DFT results

Formula, Symmetry, System, experiment, Theory, Remark, Result
2-MnP4, P-1, -, "MnP4 (monoclinic 8-layer (8L), C2/c): band gap 0.28 eV (single crystal, thermal gap, twice the resistivity activation energy, resistivity vs temperature)", PBE+U, -, theoretical bandgap energy 1.00 eV
Al3InGa2As6, "P1, No. 1", -, -, GGA-PBE, -, formation energy per atom -0.38 eV atom⁻¹
(001) B1 CaTe surface, -, 9.4 Å film, -, GGA-PBEsol, -, ionization potential 4.65 eV
ordered HgS0.5Te0.5, "P3m1, No. 156", -, -, HSE, -, theoretical bandgap energy 0.00 eV
(10-10) ordered Ga0.5Al0.5 surface, "R-3m, No. 166", 10.1 Å film, -, PBE+D3, doubtful: it includes the strain energy of another functional's geometry, surface energy 0.80 J/m^2
(010) Si2N2O surface, "Cmc21, No. 36", 11.1 Å film, -, MS2, -, ionization potential 6.69 eV
ordered In0.25Ga0.75S, "P3m1, No. 156", "P_S defect (site 2 of 4), 1 in 16", -, DFT-LDA, doubtful, total spin magnetic moment of the cell 0.381 Bohr magnetons; maximum site-projected spin moment 0.041 Bohr magnetons
TaSn2Se6, P-3m1, -, -, PBE+D3(BJ), -, density of states within about 0.4 eV of the Fermi energy 0.251 states/eV per atom
(100) NiAl5 surface, "C2/m, No. 12", 13.3 Å film, -, GGA-PBEsol, -, density of states within about 0.2 eV of the Fermi energy 0.445 states/eV per atom
Pb2Sn2S3O, -, isolated sheet, -, GGA-PBEsol, doubtful: it includes the strain energy of another functional's geometry, ΔE_mix vs. isostructural 2D PbSnO2 and 2D PbSnS2 101.9 meV per atom
Mg4Ti2SiGeO12, "R3, No. 146", -, -, GGA-PBE, -, incompressibility 168 GPa
trigonal Se, "P3121, No. 152", "Sb_Se defect, 1 in 27", -, GGA-PBE, -, mean dopant–neighbour distance over the 2 closest atoms 2.673 Å
(110) NbC surface, "F-43m, No. 216", 5.1 Å film, -, PW91, -, density of states within about 0.2 eV of the Fermi energy 0.559 states/eV per atom
Ge2As2O, "Cmc21, No. 36", -, -, GGA-PBEsol, -, mean atomic volume 21.0 Å³ per atom
Ge2Sb2S5, P-3m1, "sheet, 2 layers", -, rev-vdW-DF2, -, theoretical smallest direct gap 0.492 eV
(0001) ilmenite-type LiTaO3 surface, -, 4.8 Å film, bulk LiTaO3 (R3c): band gap 4.7 eV, GGA-PBE, -, theoretical bandgap energy 4.52 eV
(100) Cu3Sn surface, "Pmmn, No. 59", 6.5 Å film, -, DFT-LDA, doubtful: it includes the strain energy of another functional's geometry, surface energy 1.56 J/m^2
MoRuAl4, "Cmmm, No. 65", -, -, vdW-DF-cx, doubtful: it includes the strain energy of another functional's geometry, formation energy per atom -0.30 eV atom⁻¹
Mg5CdSe4S2, Cm, -, -, DFT-LDA, -, formation energy per atom -1.23 eV atom⁻¹
cadmium thiogallate (CdGa2S4), -, "neutral Vac_Cd defect, 35-atom cell", "undoped CdGa2S4 (I-4): band gap 3.44 eV (single crystal, photoelectric measurements)", GGA-PBE, -, theoretical largest energy gap near the Fermi level 1.913 eV; theoretical energy gap between occupied and unoccupied states 0.000 eV
In2Al3As4P, "Imm2, No. 44", -, -, r²SCAN, doubtful: it includes the strain energy of another functional's geometry, formation energy per atom -0.54 eV atom⁻¹
Li2TaNbO6, "R3, No. 146", "Pd_Li defect (site 1 of 2), 1 in 8", -, GGA-PBE, -, substitution energy E_sub 5.37 eV
Na2CdCl4, "Pbam, No. 55", -, -, GGA-PBEsol, -, unit-cell parameter a 6.984 Å; b 11.83 Å; lattice parameter c 3.919 Å
(010) ordered Hf0.5Zr0.5O2 surface, "Cmmm, No. 65", 6.9 Å film, -, GGA-PBE, -, surface energy 0.70 J/m^2
BeSiP2, -, "(11-20) slab, about 11 Å thick (on the ordered crystal's own axes), with Sb for the outermost P", -, LAK, -, theoretical smallest direct gap 1.086 eV
KSbO3, "R-3, No. 148", -, volume 15.11 Å³/atom (diffraction), PET-MAD-S 1.6 (machine-learned potential), -, mean atomic volume 15.5 Å³ per atom
(100) rutile MgF2 surface, "P42/mnm, No. 136", 9.4 Å film, -, GGA-PBE, -, surface energy 0.67 J/m^2
h-TiAl2, -, -, -, DFT-LDA, doubtful: it includes the strain energy of another functional's geometry, formation energy per atom -0.45 eV atom⁻¹
(101) Nb4CoSi surface, "P4/mcc, No. 124", 3.9 Å film, -, GGA-PBEsol, -, density of states within about 0.2 eV of the Fermi energy 1.075 states/eV per atom
LuAsS4, "I41/amd, No. 141", -, -, GGA-PBEsol, -, mean atomic volume 23.2 Å³ per atom
HfMoN2, P-6m2, "(11-20) surface, 8.8 Å film", -, GGA-PBEsol, -, theoretical bandgap energy 0.00 eV
YCrO4, I41/a, -, YCrO4 (I41/amd): volume 13.17 Å³/atom (diffraction), GGA-PBEsol, -, mean atomic volume 11.5 Å³ per atom